First-principles data

PET-OMat-S (machine-learned potential) gives GeSiO4 (P21) (applied [001]–[010] shear of +2.25%) a strain energy per atom of 1.357 meV per atom and a tangential stress of 1.225 GPa.
Experiment gives unstrained AlN (adamantine, P63mc) a band gap of 6.2 eV (300 K). GW (G₀W₀@PBEsol) predicts that wurtzite AlN (P63mc) (+2% strain applied along the [0001] axis) has a calculated lowest direct bandgap of 5.733 eV.
SevenNet-l3i5 (machine-learned potential) predicts that WRuGeSi3 (P4mm) has a lowest zone-center optical phonon frequency (negative if imaginary) of 104.1 cm^-1.
PBE+D3 gives a 2D sheet of Bi2Br2ClI3 an E_f of -0.81 eV/atom.
DFT-PBE predicts that Pb2ZrTiO6 (R3m) has a lowest zone-center optical phonon frequency (negative if imaginary) of -45.74 cm^-1.
rVV10 gives the zirconium tin selenide ZrSn3Se8 (P-3m1) (ε_biax = +1.5% in the (0001) plane, all other strains zero) a strain energy per atom of 4.463 meV per atom and an average of the two in-plane principal stresses (tension taken as positive) of 1.718 GPa.
DFT (LDA) predicts that the titanium niobium nitride TiNbN2 (R-3m) (remark: doubtful: it includes the strain energy of another functional's geometry) has an E_f of -1.82 eV/atom.
DFT-PBEsol predicts that double perovskite Ba2FeWO6 (Fm-3m) ((001) in-plane biaxial strain of -1%) has a calculated Eg of 0.00 eV.
DFT-PBEsol predicts that WCu intermetallic (P4/mmm) ((001) in-plane biaxial strain of -2%) has a lowest zone-center optical phonon frequency (negative if imaginary) of 151.7 cm^-1.
When Co (P63/mmc) is measured, the volume is 11.07 Å³/atom (diffraction). DFT-PBE gives hcp Co (P63/mmc) an average volume per atom of 10.8 Å³ per atom.
CHGNet 0.3.0 (machine-learned potential) gives a 2D sheet of SnSSe (biaxial in-plane strain ε = +1%) a strain energy per atom of 0.672 meV per atom and an average in-plane stress (tensile positive) of 0.260 N/m.
PET-MAD-S 1.6 (machine-learned potential) predicts that AgHgIn6 intermetallic (P-6m2) (ε_biax = -1.5% in the (0001) plane, all other strains zero) (remark: doubtful: it relaxed to a cell whose proportions differ from the given one's by over 8%) has a strain energy per atom of 3.509 meV per atom and an average of the two in-plane principal stresses (tension taken as positive) of -1.641 GPa.